formula  symmetry  lab value  theory  r2SCAN volume at 300 K including vibrational effects [A^3/atom]
COs$_2$Ta$_4$  Fd$\bar{3}$m  -  r²SCAN, at 300 K with vibrations  15.29
CoIr$_4$  I4/m  -  r²SCAN, at 300 K with vibrations  13.74
rutile-type chromium dioxide  -  volume = 9.50 Å³/atom (diffraction)  r²SCAN, at 300 K with vibrations  9.51
rhombohedral YOF  R-3m  volume = 13.10 Å³/atom (diffraction)  r²SCAN, at 300 K with vibrations  13.30
Ag$_2$F$_4$Li$_3$  P$\bar{3}$m1  -  r²SCAN, at 300 K with vibrations  10.61
Al$_5$Mn$_7$Ni$_4$  P4mm  -  r²SCAN, at 300 K with vibrations  13.02
CuZr  P4/nmm  -  r²SCAN, at 300 K with vibrations  17.49
AsMnO$_6$Y  P312  -  r²SCAN, at 300 K with vibrations  11.30
Cs$_2$F$_6$HgPd  Fm$\bar{3}$m  -  r²SCAN, at 300 K with vibrations  18.28
As$_4$Ga$_2$SnZn  I$\bar{4}$  -  r²SCAN+rVV10, at 300 K with vibrations  23.86
Fe$_{23}$Hf$_6$  Fm$\bar{3}$m  -  r²SCAN, at 300 K with vibrations  13.80
WC-type VN  P-6m2  VN (Fm-3m): volume = 8.82 Å³/atom (293 K, diffraction)  r²SCAN, at 300 K with vibrations  8.56